Computed values

Q: What does PBE give for Al6P5As (Pm, no. 6)?
A: The harmonic average of the effective mass of holes over crystal directions is 0.330 m0.

Q: What does PBEsol give for TiNbCN (P4/mmm) (on the lattice of HfNbCN)?
A: The lowest zone-center optical phonon frequency (negative if imaginary) is 197.3 cm⁻¹.

Task: estimate the PBEsol result for wurtzite ZnS (P63mc).
Answer: calculated E_gap 2.2 eV
In experiments on it, the band gap is 3.91 eV (2H, 2 K, gap at Gamma).

Q: What does HSE06@PBE give for RbYS2 (R-3m, no. 166) (+2% equibiaxial strain in (11-20), other strain components zero)?
A: The calculated E_gap is 3.4 eV.
Measurements on RbYS2 (R-3m) find a band gap of 4.04 eV (doped, band edge in photoluminescence excitation).

Task: estimate the r2SCAN result for Sr2RuTiO6 (I4/m) (remark: doubtful: it includes the strain energy of another functional's geometry).
Answer: ΔH_f -2.8 eV per atom

Q: What does PBE0 give for RbMnH3 (Pm-3m, no. 221)?
A: The maximum local spin moment is 4.401 μ_B.

Q: What does PET-OMat-S (machine-learned potential) give for Sn3GeTe4 (R3m, no. 160) (-2.4% equibiaxial strain in (10-10))?
A: The atomic volume is 32 Å3/atom.

Task: estimate the PET-MAD-S 1.6 (machine-learned potential) result for TiTa2NbAl12 (Pmmm) (+6.75% shear strain between [010] and [001]).
Answer: E_strained − E_unstrained 23.53 meV per atom and shear component of the stress tensor 7.047 GPa

Q: What does r2SCAN give for LiCo2GaO4 (C2/m, no. 12) (+2% equibiaxial strain in (001)) (remark: doubtful)?
A: The near-Fermi-level density of states (DOS, window half-width ≈ 0.2 eV) is 0.052 states/eV per atom.

Task: estimate the MACE-MPA-0+D3(BJ) (machine-learned potential) result for Ga2AlP3 (P3m1, no. 156) (remark: without LO-TO splitting).
Answer: highest-frequency Γ mode without LO–TO splitting 448 cm⁻¹

Q: What does PBEsol give for CdZn4S5 (R3m)?
A: The effective mass of electrons is 0.16 m0.

Task: estimate the r²SCAN+rVV10 result for Co2PtAl4 (Cm, no. 8).
Answer: near-Fermi-level density of states (DOS, window half-width ≈ 0.2 eV) 0.299 states/eV per atom, degree of spin polarisation around E_F -20.78 % and maximum local spin moment 1.108 μ_B

Q: What does rigid-ion Morse (force field) give for LiCu3Al4O8 (C2, no. 5)?
A: The atomic volume is 10 Å3/atom.

Q: What does PBEsol give for MgCu2SiSe4 (Pmn21) (-1.5% uniaxial strain along [100])?
A: The calculated lowest direct band-gap energy E_dir is 0.868 eV.

Q: What does PET-OMAD-S (machine-learned potential) give for HfSiC2 (P63mc)?
A: The lowest zone-center optical phonon frequency (negative if imaginary) is 43.79 cm⁻¹.

Q: What does PBEsol give for Cd2Nb (Fddd, no. 70)?
A: The near-Fermi-level density of states (DOS, window half-width ≈ 0.4 eV) is 0.628 states/eV per atom.

Q: What does LDA give for Ga4SeS3 (P3m1, no. 156) (-2.4% equibiaxial strain in (0001))?
A: The E_strained − E_unstrained is 12.13 meV per atom and the average in-plane stress (σ_xx + σ_yy)/2 (tensile > 0) is -3.729 GPa.

Task: estimate the MACE-MPA-0 (machine-learned potential) result for ZnSc2O4 (Fd-3m).
Answer: G_H 70.01 GPa, VRH-averaged elastic modulus E 183.0 GPa, single-crystal elastic constant C11 224.4 GPa, single-crystal elastic constant C12 124.5 GPa, single-crystal elastic constant C44 87.82 GPa and VRH Poisson's ratio 0.307

Task: estimate the PBEsol result for PtCo2Ni (P3m1, no. 156) (-2.4% strain along [1-100], no Poisson relaxation) (remark: doubtful).
Answer: E_strained − E_unstrained 9.737 meV per atom

Task: estimate the PBEsol result for Ni2Cu5 (R-3m) (+1.2% biaxial strain in the (0001) plane).
Answer: near-Fermi-level density of states (DOS, window half-width ≈ 0.2 eV) 0.542 states/eV per atom

Q: What does r2SCAN give for B4P3N (P-43m, no. 215)?
A: The atomic volume is 10 Å3/atom.

Task: estimate the rev-vdW-DF2 result for cubic perovskite lead metastannate (Pm-3m, no. 221) (remark: doubtful).
Answer: harmonic average of the effective mass of holes over crystal directions 1.871 m0

Task: estimate the HSE06@PBE result for MgCd2SnO4 (Amm2, no. 38) (+2% axial strain in the [010] direction).
Answer: calculated lowest direct band-gap energy E_dir 1.253 eV

Task: estimate the PBEsol result for Ag12Sn3Sb (Pmm2, no. 25).
Answer: lattice parameter a 4.753 Å, length of lattice vector b 5.968 Å, c-axis lattice parameter 10.30 Å, calculated density 10.07 g cm⁻³, mean nearest-neighbor separation 2.918 Å and smallest first-neighbour distance of antimony 2.949 Å